Simulation summary

Within HSE06, BaAu2SnTe3Se (P1) is found to have a computed Eg^dir of 0.391 eV.
Within HSE06, Sc5GaN6 (No. 12) ((001) plane strained biaxially by +3%) (remark: doubtful) is found to have a conduction-band effective mass of 0.33 mₑ.
VMo2TaS8 (P3m1) was studied in HSE06, where its net magnetization equals 0.1 μ_B/atom.
Within TM, Ni12In2AlGa (No. 139) ((001) plane strained biaxially by -2.4%) is found to have a net magnetization of 0.2 μ_B/atom.
Within r2SCAN, ordered Zn0.75Hg0.25Se (No. 42) (Amm2-ordered) is found to have a harmonic mean of the directional hole effective masses of 0.216 mₑ and an energy relative to the ordered Pmm2 structure of -2.971 meV per atom.
HfTi2SiC4 (No. 156) was studied in LAK, where its volume equals 13 Å^3/atom.
Within rVV10, C23H12F3NO6S4 (P-1) is found to have a unit-cell edge length a of 7.925 angstrom, a cell length b of 7.946 angstrom, a unit-cell parameter c of 18.24 angstrom, a calculated density of 1.777 g/cm³, a mean nearest-neighbour distance of 1.266 angstrom and a minimum distance from O to its nearest neighbors of 1.220 angstrom. In the lab, C23H12F3NO6S4 (P-1) shows a = 7.927, b = 8.443, c = 18.761 Å (single crystal, 300 K, single-crystal X-ray diffraction, on the paper's own axes).
Sn2Pb3Si3 (No. 38) ((001) plane strained biaxially by -0.75%) was studied in PBEsol, where its volume equals 31 Å^3/atom.
Sb2Te3 (No. 166) ((10-10) plane strained biaxially by +1.5%) was studied in OFR2, where its computed bandgap equals 0.0 eV. Experimentally, unstrained Sb2Te3 (phase not stated) has a band gap of 0.3 eV (thermal gap, slowly crystallized samples; zero gap also reported).
ZrTa4Mo (Amm2) was studied in PBEsol, where its DOS near EF (about ±0.2 eV) equals 1.318 states/eV per atom.
Within HSE06+D3, FeNb2S6 (No. 8) (remark: doubtful) is found to have a conduction-band effective mass of 0.80 mₑ.
Co3AuN (No. 115) was studied in vdW-DF-C09 (remark: not the ground state), where its net magnetization equals 0.0 μ_B/atom.
Within WC, InAlB2As4 (I-42m) (remark: doubtful: it includes the strain energy of another functional's geometry) is found to have a heat of formation of 0.1 eV/atom.
Within OFR2, BaRu2SiP (No. 107) ([001] axis strained uniaxially by -2%) is found to have a DOS near EF (about ±0.2 eV) of 0.406 states/eV per atom, an elastic strain energy of 1.514 meV per atom and a uniaxial stress (+ tensile, − compressive) of -1.230 GPa.
C4H12Br4FeP (No. 216) (under an applied pressure of 0.5 GPa) was studied in HSE06+D3, where its harmonic mean of the directional hole effective masses equals 1.109 mₑ and its largest local magnetic moment (spin contribution) equals 3.945 μB.
GaSbSe (Cm) (at 4 GPa) was studied in mTASK, where its computed Eg^dir equals 2.410 eV.
Within MACE-MPA-0+D3(BJ) (machine-learned potential), C21H12OSe2 (No. 13) (remark: doubtful: it relaxed to a cell whose proportions differ from the given one's by over 8%) is found to have a heat of formation of 0.0 eV/atom.
Within MACE-MPA-0 (machine-learned potential), NbIrCo2 (No. 38) is found to have a heat of formation of -0.3 eV/atom.
Within r2SCAN-L, Mn3Cu2IrSi6 (No. 12) is found to have a DOS near EF (about ±0.4 eV) of 0.526 states/eV per atom.
RhPdIn2 (No. 123) (initially P4/mmm, polymorph 2) was studied in r2SCAN, where its volume equals 17 Å^3/atom.
Sc5Pt4Zn (No. 123) was studied in r2SCAN, where its volume equals 18 Å^3/atom.
Y6As5S (No. 12) ((001) plane strained biaxially by +3%, remaining dimensions unchanged) was studied in LDA, where its DOS near EF (about ±0.4 eV) equals 0.186 states/eV per atom.
Within mBEEF, Na2PdNiO4 (P2/m) (spins parallel) is found to have a DOS near EF (about ±0.4 eV) of 0.234 states/eV per atom, a spin polarization near the Fermi level of 23.98 % and a largest local magnetic moment (spin contribution) of 1.614 μB.
Within SevenNet-0 (machine-learned potential), Rh5NiCu4 (No. 156) is found to have a G_Hill of 55.78 GPa, a polycrystalline Young's modulus (Hill) of 152.9 GPa, a c11 of 294.0 GPa, a c12 of 191.1 GPa, a c13 of 132.4 GPa and a c33 of 284.8 GPa.